DFT results

Q: What does HSE give for LiGe2N3 in Cmc21?
A: The theoretical smallest direct gap is 4.38 eV and the theoretical Eg^SOC is 4.38 eV.
Experimentally, it has a band gap of 3.9 eV (powder, diffuse reflectance) and a band gap of 4.16 eV.

Q: What does spin-polarised G0W0 from HSE06 give for Li3CrO4 in Pmn21?
A: The HSE06+G0W0 offset of the lowest empty d level above the conduction band minimum is 0.00 eV.

Q: What does PBEsol+DMFT at 600 K with a fixed double counting, paramagnetic give for TiNbIr2 in P4/mmm?
A: The DMFT spectral gap in the paramagnetic state is 0.0 eV, the DMFT mass enhancement is 1.10, the Sommerfeld coefficient γ per formula unit from DMFT is 3.7 mJ/(mol K²), the maximum root-mean-square z component of the instantaneous local moment in DMFT is 1.71 Bohr magnetons and the largest screened local moment along one axis from paramagnetic DMFT is 0.00 Bohr magnetons.

Task: estimate the r²SCAN result for the magnesium manganese nitride MgMnN2 in R-3m.
Answer: energy gain of noncollinear order over the lowest collinear state 1.5 meV per magnetic atom, stabilisation energy of non-collinear magnetic order at fixed crystal structure 3.1 meV per magnetic atom, stabilisation energy of non-coplanar magnetic order with respect to the lowest-energy planar or collinear order 0.0 meV per magnetic atom, E(trial's own order) − E(lowest order found, collinear or not) 1.5 meV per magnetic atom, spin-spin angle θij of the nearest noncollinear pair 120 ° and net magnetisation per magnetic atom with non-collinear spins allowed 0.00 Bohr magnetons

Task: estimate the r2SCAN+rVV10 result for a (10-11)-oriented surface of HgInAsSe in R3m.
Answer: surface formation energy 0.59 J/m²

Task: estimate the r2SCAN+rVV10 result for Na3InF6 in P21/c.
Answer: V/N 12.9 Å^3/atom

Q: What does r²SCAN give for a (011)-oriented surface of cesium beryllium oxide Cs2BeO2 in P21/c?
A: The ionization potential is 2.50 eV.

Q: What does diffusion Monte Carlo on cohesion (with LDA's fixed nodes, against r2SCAN) give for MgAl2SiN4 in Pmn21?
A: The ΔE_coh (DMC − DFT) is 0.00 eV/atom.

Q: What does r2SCAN+U give for CaFeO(AsO4) in P-1?
A: The formation enthalpy is -2.15 eV/atom.

Q: What does r²SCAN give for a (001)-oriented surface of calcium manganese iron germanide CaMnFeGe2 in I-4m2?
A: The surface formation energy is 1.09 J/m².

Task: estimate the LDA result for MoRhP in Pnma (compare: mixture).
Answer: V0 (LDA) 13.11 Å^3/atom and E_f (LDA) -0.706 eV/atom

Q: What does r²SCAN give for B2 MgAu in Pm-3m?
A: The formation enthalpy is -0.61 eV/atom.